Computed values

When cubic LiBa4B3N6 in Im-3m, cubic is calculated with PET-OMAD-S (machine-learned potential), the volume is 17 Å³/atom.

When rhombohedral Zr3O in R-3c, rhombohedral is calculated with r2SCAN meta-GGA, the volume is 18 Å³/atom. As measured, Zr3O (R-3c) has a volume of 17.83 Å³/atom (diffraction).

When ZrTiTe4 in C2/m is calculated with rev-vdW-DF2, the volume is 28 Å³/atom.

We ran HSE06 hybrid DFT on monoclinic BeZn2CdSeTe3 in Cm, monoclinic and found that its volume is 27 Å³/atom.